First-principles data

T′-CuNd₂O₄ (I4/mmm, No. 139) / HSEsol / lattice constant a 3.914 Å / lattice constant c 12.117 Å [experiment: a = 3.94, c = 12.15 Å (tetragonal)]
Cs2AgInCl6 double perovskite (Fm-3m) / HSEsol / lattice constant a 10.398 Å [experiment: a = 10.469 Å (213 K, diffraction)]
marcasite-type OsP₂ / r²SCAN / lattice constant a 5.101 Å / b-axis length 5.909 Å / lattice constant c 2.943 Å [experiment: a = 5.084, b = 5.874, c = 2.904 Å (120 K, diffraction, on the paper's own axes)]
hexagonal Mn₃Ge / GGA-PBE / lattice constant a 5.155 Å / lattice constant c 4.219 Å [experiment: a = 5.347 Å (D0_19, composition Mn3.4Ge)]
A-type Ce₂O₃ / revPBE / lattice constant a 3.857 Å / lattice constant c 6.140 Å [experiment: a = 3.891, c = 6.062 Å (hexagonal A-type, powder X-ray diffraction)]
rhombohedral In₂Zn₂S₅ (R3m, No. 160) / r²SCAN+D3 / lattice constant a 3.862 Å / lattice constant c 45.434 Å [experiment: a = 3.85, c = 46.27 Å (IIIa, 300 K)]
tetragonal Pb₂Pd (I4/mcm, No. 140) / RPBE / lattice constant a 7.096 Å / lattice constant c 6.023 Å [experiment: a = 6.849, c = 5.833 Å (CuAl2 type, X-ray diffraction)]
columbite Nb₂CoO₆ / HSE06+D3 (remark: D3 may have made this false) / lattice constant a 14.051 Å / b-axis length 5.689 Å / lattice constant c 5.002 Å [experiment: a = 14.148, b = 5.712, c = 5.045 Å (diffraction, on the paper's own axes)]
orthorhombic Ba₃GeS₅ (Pnma, No. 62) / MS2 / lattice constant a 12.062 Å / b-axis length 9.574 Å / lattice constant c 8.642 Å [experiment: a = 12.053, b = 9.55, c = 8.598 Å (296 K, diffraction, on the paper's own axes)]
monoclinic InKSe₂ (C2/c, No. 15) / HSE06 / lattice constant a 11.563 Å / b-axis length 11.569 Å / lattice constant c 15.818 Å / ∠(a, c) 100.44 deg
hexagonal LiIO₃ / PBE0 / lattice constant a 5.485 Å / lattice constant c 5.199 Å [experiment: a = 5.481 Å]
orthorhombic SrO₂H₂ (Pnma, No. 62) / PBE+D3 / lattice constant a 9.860 Å / b-axis length 3.909 Å / lattice constant c 6.001 Å
monoclinic OsGe₂ (C2/m, No. 12) / r²SCAN+D4 / lattice constant a 8.975 Å / b-axis length 3.102 Å / lattice constant c 7.690 Å / ∠(a, c) 119.19 deg
pyrite-type RuSe₂ / LDA / lattice constant a 5.881 Å [experiment: a = 5.933 Å (pyrite)]
hexagonal ReB₄ (P6₃/mmc, No. 194) / B3LYP / lattice constant a 2.944 Å / lattice constant c 10.802 Å [experiment: a = 2.93, c = 10.815 Å (hexagonal, puckered boron layers linked by B2 dumbbells, 300 K, synchrotron powder XRD)]
tetragonal SnTiRh₂ (I4/mmm, No. 139) / SCAN / lattice constant a 4.096 Å / lattice constant c 7.318 Å